First-principles data

Task: estimate the DFT (PBEsol) result for Ba2NBr (C2/m).
Answer: compression modulus 43 GPa

Task: estimate the PET-OMat-S (machine-learned potential) result for AuAgIn (F-43m).
Answer: compression modulus 62 GPa

As measured, C (Fd-3m) has a bulk modulus of 446 GPa (diamond).
Q: What does DFT (PBEsol) give for C (Fd-3m)?
A: The compression modulus is 451 GPa.

Task: estimate the DFT (PBEsol) result for SrCd2Sb2 (P-3m1).
Answer: compression modulus 43 GPa

Task: estimate the DFT (PBEsol) result for HfZn3 (Fm-3m).
Answer: compression modulus 112 GPa

Q: What does DFT (PBEsol) give for Ba3PbSe4 (Pm-3m)?
A: The compression modulus is 43 GPa.

In experiments on NaF (Fm-3m), the bulk modulus is 46.5 GPa (NaCl structure, 298 K, adiabatic).
Q: What does DFT (PBE) give for villiaumite (sodium fluoride)?
A: The compression modulus is 46 GPa.

Q: What does PBE+D3 give for MgHgS2 (P-4m2)?
A: The compression modulus is 60 GPa.

Task: estimate the PET-OMAD-S (machine-learned potential) result for TaW2 (I4/mmm).
Answer: compression modulus 251 GPa

Q: What does DFT (PBEsol) give for ordered CsI0.25Cl0.75 (Im-3m)?
A: The compression modulus is 16 GPa.

Q: What does DFT (PBEsol) give for AlB2N2P (P3m1)?
A: The compression modulus is 202 GPa.

Task: estimate the PET-OMAD-S (machine-learned potential) result for Ru3Ir (Pm-3m).
Answer: compression modulus 330 GPa

Task: estimate the PET-MAD-S 1.6 (machine-learned potential) result for YGaN2 (P-4m2).
Answer: compression modulus 140 GPa

Experiment gives CoAl (Pm-3m) a bulk modulus of 162 GPa (CsCl type).
Task: estimate the DFT (PBEsol) result for B2 cobalt monoaluminide (Pm-3m).
Answer: compression modulus 196 GPa

When Nb (Im-3m) is measured, the bulk modulus is 168 GPa (bcc, 293 K, adiabatic).
Task: estimate the DFT (PBEsol) result for body-centered cubic columbium.
Answer: compression modulus 183 GPa

In the lab, V3Ge (Pm-3n) shows a bulk modulus of 173 GPa (4.2 K).
Q: What does DFT (PBEsol) give for A15 V3Ge (Pm-3n)?
A: The compression modulus is 201 GPa.